DFT results

## Ag₂Cu₂O₃ (space group I4₁/amd)
r2SCAN+rVV10 results
largest atomic moment: 0.58 μB
magnetisation: 0.00 T
lead of parallel spins over the best other order: -44 meV per magnetic atom

## cobalt tetrafluoride (space group P2₁/c)
r2SCANh results
calculated least direct gap: 2.08 eV
density: 3.66 g/cm³

## NaHF2 (space group I4/mcm)
DFT-r2SCAN results
calculated band gap: 8.08 eV

## simple hexagonal tin
r2SCAN+rVV10 results
density: 7.29 g/cm³
cohesive energy: 3.39 eV/atom
states at Fermi level: 0.464 per eV per atom
experimental value: Sn (I41/amd): cohesive energy 301.2 kJ/mol, or 3.122 eV per atom (bulk heat of sublimation); Sn (white, I41/amd): density 7.304 g/cm³ (293.15 K)

## HfH₃(BH₄) (space group Pccm)
DFT-PBE results
formation energy: -0.14 eV per atom

## Bi₂S₁₁ (space group P1̄)
DFT-r2SCAN results
formation energy: -0.13 eV per atom

## HfNi₂Be₂ (space group I4/mmm)
DFT-r2SCAN results
formation energy: -0.39 eV per atom

## lanthanum iodide (space group Cmcm)
G0W0 with the Bethe-Salpeter equation (from r2SCAN) results
energy of the lowest direct exciton by G0W0 and the Bethe-Salpeter equation: 3.57 eV
calculated binding energy of the exciton that the optical gap counts: 0.38 eV

## LiC (space group Immm)
DFT-PBE results
magnetic moment: 0.00 μB per atom

## MnPtBe (space group Cmcm)
DFT-r2SCAN results
largest atomic moment: 3.73 μB
magnetisation: 0.00 T
size of the spin polarisation at Fermi level: 0.0 %
lead of parallel spins over the best other order: -129 meV per magnetic atom

## Ba₂SiO₃(CO₃) (space group P1)
DFT-r2SCAN results
formation energy: -2.82 eV per atom

## NaTl-type LiIn, compare: mixture
DFT (LDA) results
volume in LDA: 18.54 Å³ per atom
formation energy in LDA: -0.344 eV per atom
experimental value: volume 19.53 Å³/atom (diffraction)

## Ra₂ZnSb₂ (space group Ibam)
r2SCAN+rVV10 results
volume: 38.0 Å³ per atom

## (C₄H₆O₄)(Br₂) (space group P1̄)
r2SCAN+D4 results
formation energy: -0.51 eV per atom

## CoF₂·2H₂O (space group C2/m)
r2SCAN+rVV10 results
formation energy: -1.47 eV per atom

## Ba2MnTcO6 (space group P63/mmc)
r2SCAN+U results
formation energy: -2.52 eV per atom

## Sr₄SeS₃ (space group Pm3̄m)
DFT-HSE06 results
calculated least direct gap: 3.35 eV
density: 3.85 g/cm³
energy above competing phases: 11 meV/atom

## Li₄BaS₃ (space group I4̄2m)
r2SCANh results
calculated least direct gap: 3.84 eV
density: 2.55 g/cm³
energy above competing phases: 374 meV/atom

## antimony(III) oxyfluoride (space group C222)
DFT-PBE results
formation energy: -1.65 eV per atom

## LiPtZn₂ (space group Fm3̄m)
DFT-r2SCAN results
shear modulus: 32 GPa
Young's modulus: 89 GPa

## Ba₂ZrS₆ (space group P4₂/nmc)
DFT-HSE06 results
calculated band gap: 2.17 eV

## NaUS₂ (space group R3̄m)
DFT-PBE results
volume: 22.9 Å³ per atom

## Na₁₁Zr₈Ti₂S₂₄ (space group C2/m)
DFT-PBEsol results
density: 3.25 g/cm³
states at Fermi level: 0.34 per eV per atom

## Zr6NiSb2 (space group P-62m), species: H2, start: crystal
DFT-PBE results
energy given off on taking up H2: 1.44 eV per molecule
mass that the first step takes up as H2: 0.55 %